| Formula | Symmetry | Case | measured | Functional | Remark | Result |
|---|---|---|---|---|---|---|
| hexagonal Na₃Sb | - | +3% uniaxial strain along [1-100] | Na3Sb (hexagonal, Na3As type, P63/mmc): band gap = 1.1 eV (n-type) | DFT-r2SCAN | - | theoretical E_g^dir 0.907 eV |
| AgLi2CuS2 | P-6m2 | at 12 GPa | - | MACE-MPA-0 (machine-learned potential) | - | mean atomic volume 13.6 Å³ per atom |
| Ge3Si5 | Cmm2 | +1.6% uniaxial strain along [010] | - | MACE-MPA-0 (machine-learned potential) | - | wavenumber of the lowest-lying optical phonon at the Brillouin zone centre (negative if imaginary) 106.8 1/cm |
| BPS4 | I222 | - | - | PBEsol+D3(BJ) | doubtful: it relaxed to a cell whose proportions differ from the given one's by over 8%; without LO-TO splitting | ω_max(Γ) 737 1/cm |
| NbHg6 | Fm-3m | - | - | PET-OMat-S (machine-learned potential) | - | compression modulus 52 GPa |
| wurtzite ZnO | - | +1.5% uniaxial strain along [11-20] | unstrained ZnO (P63mc): volume = 11.90 Å³/atom (293 K, diffraction) | PBE+D3 | - | mean atomic volume 12.3 Å³ per atom |
| AsF₅ | No. 87 | - | - | PBE+D3(BJ) | - | a 6.533 angstrom; unit cell dimension c 3.856 angstrom; crystallographic density D_x 3.429 g cm⁻³; avg. NN distance r_NN 1.762 angstrom; shortest center-to-vertex distance in the F coordination polyhedron 1.728 angstrom; longest F–neighbour distance in the first coordination sphere 1.928 angstrom |
| Mg₂SnGeN₄ | No. 7 | +2% biaxial strain in the (001) plane, other dimensions held | - | DFT-PBEsol | - | theoretical E_g^dir 1.622 eV |